DFT results

monoclinic Ni3 O5 Ti1 (space group Cm)
functional: r2SCAN+U
volume: 10 Å3/atom

monoclinic Co3 Mo1 Ni3 (space group P2$_{1}$/m)
functional: r2SCAN meta-GGA
volume: 11 Å3/atom

hexagonal Ba3 Ce1 Ni2 O9 (space group P6$_{3}$/mmc)
functional: HSE06 hybrid DFT
volume: 14 Å3/atom

orthorhombic H4 Nd1 Pd3 (space group Imm2)
functional: r2SCAN+rVV10
volume: 11 Å3/atom

monoclinic In1 N5 Si1 Zr2 (space group Cm)
functional: r2SCAN meta-GGA
volume: 12 Å3/atom

rhombohedral Co2 Pd1 S4 (space group R3m)
functional: DFT (PBEsol)
volume: 15 Å3/atom

monoclinic Ge1 Hf1 O6 Zn2 (space group P2$_{1}$/c)
functional: r2SCAN+rVV10
volume: 12 Å3/atom

monoclinic O6 Sn1 Ti1 Y2 (space group P2$_{1}$/m)
functional: r2SCAN+rVV10
volume: 14 Å3/atom

monoclinic Ag1 Cu2 Se2 (space group P2$_{1}$/c)
functional: r2SCAN+rVV10
volume: 19 Å3/atom

rhombohedral Cu1 O1 Sc1 (space group R-3m)
functional: r2SCAN meta-GGA
volume: 14 Å3/atom

hexagonal Pd1 Ru3 (space group P6$_{3}$/mmc)
functional: r2SCAN meta-GGA
volume: 14 Å3/atom

Cr2N (space group Pnnm)
functional: r2SCAN meta-GGA
volume: 10 Å3/atom
measured: Cr2N (P-31m): volume 9.97 Å³/atom (diffraction)